Compound  Symmetry  Case  Functional  Remark  Result  measured
HfMnAu<sub>6</sub>  C2/m  ε_[010] = +1.2%, uniaxial  HISS  -  density of states within about 0.2 eV of the Fermi level 0.255 states/eV per atom; spin polarisation near the Fermi level 4.82 %; largest spin moment on one atom 4.681 μB; energy relative to the unstrained cell 0.560 meV/atom; uniaxial stress, positive in tension 0.827 GPa  -
Zr3N  P6322  -  SevenNet-0 (machine-learned potential)  -  elastic constant C44 43.71 GPa; Poisson's ratio (Hill average) 0.362; longitudinal speed of sound in a polycrystal 5.424 km/s; transverse speed of sound in a polycrystal 2.522 km/s; elastic Debye temperature 320.5 K  -
BaCu<sub>2</sub>O<sub>3</sub>  Cmmm  -  MS0  -  density of states within about 0.4 eV of the Fermi level 0.285 states/eV per atom  -
Bi<sub>2</sub>Te<sub>3</sub>  C2/m  at 0.5 GPa  GFN1-xTB (tight binding)  -  volume 27.4 Å³ per atom  Bi2Te3 (R-3m) at ambient pressure: volume = 33.87 Å³/atom (diffraction)
ZrIr2Au  P4/mmm  -  revTPSS  -  density of states within about 0.2 eV of the Fermi level 0.753 states/eV per atom; mean Fermi velocity 3.372 10⁵ m/s  -
NiAs-type PtSn  -  -  r2SCAN+SOC  -  density of states within about 0.2 eV of the Fermi level 0.351 states/eV per atom; mean Fermi velocity 9.980 10⁵ m/s  -
RhPt<sub>8</sub>  I4/mmm  ε_[001] = -0.75%, uniaxial  HSEsol  -  computed band gap 0.00 eV  -
C<sub>6</sub>H<sub>6</sub>N<sub>2</sub>O<sub>2</sub>Te  P-1  at 1.5 GPa  rVV10  -  computed smallest direct gap 1.925 eV  -
RhIn<sub>3</sub>  P4<sub>2</sub>/mnm  -  TASK  -  density of states within about 0.4 eV of the Fermi level 0.289 states/eV per atom  -
MnAl<sub>2</sub>Ge  Cmcm  ferromagnetic order  PBEsol+SOC  -  density of states within about 0.4 eV of the Fermi level 0.480 states/eV per atom; largest spin moment on one atom 0.418 μB; largest orbital moment on one atom, in size 0.004 μB  -
HgZn2SeTe2  C222  -  r2SCAN-L  doubtful: it includes the strain energy of another functional's geometry  formation energy -0.32 eV per atom  -
Mg<sub>6</sub>Ag<sub>2</sub>Ga  P-3m1  -  DFT-PBEsol  -  density of states within about 0.2 eV of the Fermi level 0.294 states/eV per atom  -
AuSbAs  P213  at 2 GPa  N12  -  reflectance at 589 nm 64.54 %; refractive index at 589 nm 3.555; extinction coefficient at 589 nm 4.399; refractive index at 193 nm 1.110; extinction coefficient at 193 nm 2.052  -
LaY4In5  P4/mmm  -  TASK  -  density of states within about 0.2 eV of the Fermi level 0.435 states/eV per atom  -
SnGeSi3  C2/m  -  SOGGA11  -  volume 23.0 Å³ per atom  -
Sr2LaRuO6  P-1  -  DFT (r2SCAN)  -  formation energy -2.67 eV per atom  -
ZnSiP<sub>2</sub>  Pna2<sub>1</sub>  -  TM  -  computed band gap 1.53 eV  ZnSiP2 (I-42d): band gap = 2.13 eV (77 K, pseudodirect or indirect, weak, E perpendicular to c, possibly defect-related, absorption)
Mg<sub>2</sub>HgZn<sub>2</sub>S<sub>5</sub>  I-4m2  -  DFT (r2SCAN)  -  volume 22.0 Å³ per atom  -
Ru<sub>2</sub>CoAl<sub>4</sub>  R-3m  -  vdW-DF3-opt1  -  density of states within about 0.2 eV of the Fermi level 0.501 states/eV per atom  -
Co<sub>7</sub>Ni  P-6m2  -  DFT (r2SCAN)  -  computed band gap 0.00 eV  -
TiWCSi  R3m  -  DFT (r2SCAN)  -  density of states within about 0.2 eV of the Fermi level 0.703 states/eV per atom; mean Fermi velocity 3.885 10⁵ m/s  -
Ba<sub>2</sub>TiSnO<sub>6</sub>  P4/mmm  applied [001]–[110] shear of +1.8%  PBEsol+U  doubtful  hole mass (harmonic mean over directions) 1.096 m_e  -
Zn2P2O7  P21/c  -  DFT (r2SCAN)  -  volume 10.8 Å³ per atom  Zn2P2O7 (C2/c): volume = 10.96 Å³/atom (diffraction)
Rb<sub>2</sub>GeClBr<sub>5</sub>  I4mm  (001) in-plane biaxial strain of +2.4%  DFT-PBEsol  doubtful  hole mass (harmonic mean over directions) 1.097 m_e  -